1. tetragonal CrCa$_2$O$_3$I in P4/nmm: LDA+U maximum local spin moment 2.834 μB
2. monoclinic Sr$_2$GeO$_4$ in P2$_1$/c: B1WC theoretical band gap 5.21 eV
3. tetragonal Sn$_2$AgCuPd$_4$ in P4/nmm: r²SCAN density of states within about 0.4 eV of the Fermi energy 0.380 states/eV per atom
4. rhombohedral NiZnO$_2$ in R3m, AFM ↑↓↑↓: WC density of states within about 0.4 eV of the Fermi energy 0.712 states/eV per atom, maximum local spin moment 1.288 μB, energy relative to the FM-initialized state 111.2 meV per Ni atom
5. monoclinic In$_4$SrBaO$_8$ in Pm, at 8 GPa: HSE theoretical band gap 3.84 eV
6. Na3Ba3Sb2Bi in P-62m, +2.4% shear strain between [11-20] and [0001]: GGA-PBEsol theoretical minimum direct energy gap 0.665 eV
7. triclinic C$_3$H$_6$N$_8$ in P-1, +2% (001) biaxial strain, out-of-plane dimension fixed: PET-OMat-S+D3(BJ) (machine-learned potential) energy relative to the unstrained structure 1.186 meV per atom, average in-plane stress (tensile positive) 1.044 GPa
8. TaPt6Sn in P4/mmm, -1.5% biaxial strain in the (001) plane: DFT-LDA density of states within about 0.2 eV of the Fermi energy 0.578 states/eV per atom
9. monoclinic Ga$_3$Al$_5$N$_4$As$_4$ in Cm: r²SCAN ρ 4.367 g/cc, average nearest-neighbor distance ⟨d$_{NN}$⟩ 1.972 Å, cell length a 12.45 Å, b lattice parameter 6.987 Å, lattice constant c 7.484 Å, cell angle beta (conventional cell) 125.2 °
10. cubic Ti$_2$U in Fd-3m: PBEsol+SOC density of states within about 0.2 eV of the Fermi energy 2.157 states/eV per atom
11. C7H7NO2S4 in P21/c: revM06 theoretical minimum direct energy gap 3.917 eV
12. hexagonal CoMnGe in P6$_3$/mmc: HSE density of states within about 0.2 eV of the Fermi energy 0.221 states/eV per atom, spin polarisation near the Fermi level 3.08 %, maximum local spin moment 3.769 μB; vs expt.: ordered moment 2.4 μB (hexagonal Ni2In-type, for Mn, NMR)
13. YRh2GeP in I4mm: GGA-PBEsol density of states within about 0.2 eV of the Fermi energy 0.537 states/eV per atom
14. triclinic Ni$_5$S in P-1, same cell size and shape as Pd$_5$S: GGA-PBEsol (remark: doubtful: the cells may differ in a second way, such as a distortion that only some of them made, so their differences needn't come from the stated change) average nearest-neighbor distance ⟨d$_{NN}$⟩ 2.269 Å, average distance from the Ni site to its first coordination shell 2.814 Å
15. orthorhombic CoTiSi in Pnma, -1.6% equibiaxial strain in (001): r²SCAN volume per atom 12.6 Å3/atom
16. orthorhombic Al$_4$NiPtAgRu in Pmmm: HSE ΔE$_f$ -0.72 eV atom⁻¹
17. monoclinic RbSeO$_2$F in P2$_1$/m, -0.8% equibiaxial strain in (001): HSE03 theoretical minimum direct energy gap 4.919 eV
18. V5RuSi2 in P-4m2: r²SCAN-L theoretical band gap 0.00 eV
19. tetragonal Ni$_3$PtFe$_2$ in P4/mmm, -1.6% equibiaxial strain in (001): GGA-PBEsol cell length a 2.523 Å, lattice constant c 10.77 Å, ρ 11.69 g/cc, average nearest-neighbor distance ⟨d$_{NN}$⟩ 2.487 Å, shortest Pt nearest-neighbour distance 2.523 Å, first-shell Pt bond distance (max.) 2.636 Å
20. FeSi in F-43m: MACE-MPA-0 (machine-learned potential) volume per atom 17.8 Å3/atom
21. hexagonal AlGa$_2$N$_2$Sb in P6$_3$mc: r²SCAN+D3(BJ) ΔE$_f$ -0.33 eV atom⁻¹
22. trigonal Mg$_2$V$_3$HfC$_2$ in P3m1, same cell size and shape as HfV$_3$Pb$_2$C$_2$: r²SCAN theoretical band gap 0.00 eV
23. tetragonal PbAgNi2 in P4/mmm: EAM (force field) (remark: doubtful: it relaxed to a cell whose proportions differ from the given one's by over 8%) speed of sound (shear waves, polycrystal) 1.537 km s⁻¹, Debye temperature derived from elastic moduli 199.8 K
24. tetragonal Fe$_4$Pd$_3$Pt in I4/mmm, alternating spin-up and spin-down (110) planes: GGA-PBEsol ρ 11.61 g/cc, average nearest-neighbor distance ⟨d$_{NN}$⟩ 2.631 Å